Calculated properties

[HSE06] dicopper tin trisulfide (No. 44) (remark: doubtful): theoretical E_g (direct) = 0.483 eV
[r2SCAN+D3(BJ)] SiSbTe3 (R-3): theoretical E_g (direct) = 0.747 eV; vs observed: band gap = 0.6 eV (powder, optical absorption edge)
[HSE06] Ba3In2As4 (barium indium arsenide) (No. 12): theoretical E_g (direct) = 0.830 eV
[PBEsol] hexagonal lanthanum sesquioxide (No. 164), (10-11) surface plane, 8.9 Å thick: theoretical E_g (direct) = 1.358 eV; vs observed: La2O3 (C-form, Ia-3): optical gap = 5.6 eV (film, onset of strong absorption, UV absorption edge)
[HSE06] CdZn2STe2 (No. 119), (100) surface plane, 8.4 Å thick: theoretical E_g (direct) = 2.035 eV
[PBEsol] CsNa2F3 (Immm), (010) surface, 11.4 Å film: theoretical E_g (direct) = 5.072 eV
[HSE06] LuBiO4 (lutetium bismuth oxide) (No. 14): theoretical E_g (direct) = 2.072 eV
[HSE06] Ga4AlP4Sb (Cm), (010) surface, 5.9 Å film: theoretical E_g (direct) = 1.206 eV
[r2SCAN+D3(BJ)-ATM] Cu2ZrS3 (copper zirconium sulfide) (No. 12), (100) surface plane, 9.1 Å thick: theoretical E_g (direct) = 1.152 eV
[HSE06+D3] Hf2ZrS3Se3 (No. 157), 2D slab, 1L: theoretical E_g (direct) = 2.307 eV, harmonic average of the effective mass of holes over crystal directions = 0.219 m_0
[HSE06] LaYO2Te (I4mm), (100) surface, 4.0 Å film: theoretical E_g (direct) = 2.628 eV
[LDA] InAlSe2 (C2/c), (001) surface, 9.8 Å film: theoretical E_g (direct) = 1.446 eV
[LDA] BiSF (No. 156), 2D slab, 1L: theoretical E_g (direct) = 2.212 eV
[r2SCAN] B4P3As (No. 156): theoretical E_g (direct) = 2.720 eV
[HSE06+D3(BJ)] ZrSeTe (No. 11), 2D slab, 1L: theoretical E_g (direct) = 0.559 eV
[HSE06] SrSbS2I (P21/m): theoretical E_g (direct) = 2.876 eV, harmonic average of the effective mass of holes over crystal directions = 0.713 m_0